DFT results

| Crystal | Space group | Case | Theory | Computed direct gap Eg,dir [eV] | measured |
|---|---|---|---|---|---|
| AlN | - | two-dimensional (2D) nanosheet | HSE06@PBE | 4.875 | - |
| tetragonal Hf2TiSiO8 | I-4m2 | +2.4% [110]/[001] shear strain | RPBE | 3.886 | - |
| monoclinic AlGa3PAs3 | Pm | - | HSE06@PBE | 1.651 | - |
| rhombohedral ordered Si0.5Ge0.5 | R-3m | - | HSE06@PBE | 1.588 | - |
| SnSe2 | - | two-dimensional (2D) nanosheet | hybrid DFT (HSE06) | 1.765 | - |
| cubic ordered Al0.75In0.25N | Pm-3m | - | WC | 3.466 | - |
| monoclinic ordered Sc0.75Al0.25N | C2/m | - | DFT-PBEsol | 1.263 | - |
| InGaP2 | P3m1 | at 6 GPa | GW (G0W0@PBE) | 1.581 | InGaP2 (alloy, F-43m) at ambient pressure: band gap 1.9 eV (295 K) |